| Formula | Symmetry | Functional | Result | observed |
|---|---|---|---|---|
| tetragonal Ru₂Ge₃ | #116 | HSE06 | lattice constant c 9.237 Å | a = 5.67, c = 9.184 Å (diffraction) |
| orthorhombic ScGdS₃ | #62 | HSEsol | formation enthalpy -2.27 eV atom⁻¹ | - |
| rock-salt EuO | - | r²SCAN+rVV10 | mean atomic volume 15.8 A^3/atom | volume 17.01 Å³/atom (diffraction) |
| rhodochrosite (MnCO₃) | - | HSE06 | calculated VBM–CBM gap 5.48 eV | - |
| 1T-VSe2 | P-3m1 | revPBE | spin moment per V atom 0.91 Bohr magnetons | - |
| monoclinic SnGa₄Se₇ | #7 | B3LYP | cell length a 7.837 Å; b 6.922 Å; lattice constant c 13.515 Å; β 105.64 deg | a = 7.577, b = 6.666, c = 13.023 Å (293 K, X-ray diffraction, on the paper's own axes) |
| perovskite KMgF3 | Pm-3m | HSEsol | polycrystalline shear modulus G 51.0 GPa; isotropic modulus of elasticity E 126 GPa; ν (polycrystalline) 0.232; elastic modulus C11 150 GPa; elastic modulus C12 42.5 GPa; elastic modulus C13 42.5 GPa | shear modulus 48.8 GPa, Poisson's ratio 0.233 (cubic perovskite, 293 K, Hill average of single-crystal elastic constants, ultrasonic pulse), C11 138 GPa, C12 43.6 GPa |
| orthorhombic GaLiSe₂ | - | r²SCAN+rVV10 | cell length a 6.841 Å; b 8.227 Å; lattice constant c 6.555 Å | a = 6.832, b = 8.237, c = 6.535 Å (diffraction, on the paper's own axes) |
| Heusler Ni2MnSn | Fm-3m | PBE | mean atomic volume 13.9 A^3/atom | volume 13.91 Å³/atom (diffraction) |
| orthorhombic Ir₂S₃ | #60 | r²SCAN+D4 | cell length a 8.474 Å; b 6.010 Å; lattice constant c 6.148 Å | - |
| demicheleite-(Cl) (BiSCl) | Pnma | r²SCANh | mean atomic volume 27.2 A^3/atom | volume 25.79 Å³/atom (diffraction) |
| columbite Nb₂CoO₆ | - | BLYP | mean atomic volume 11.9 A^3/atom | volume 11.32 Å³/atom (diffraction) |